{"formula": "Sb2Te2Se", "sg": "Cm", "xc": "rev-vdW-DF2", "compression modulus [GPa]": 34, "experimental value": "Sb2Te2Se (R-3m): bulk modulus = 44 GPa (powder, high-pressure X-ray diffraction)"}
{"formula": "KRhS2", "sg": "C2/m, No. 12", "xc": "r²SCAN", "compression modulus [GPa]": 72}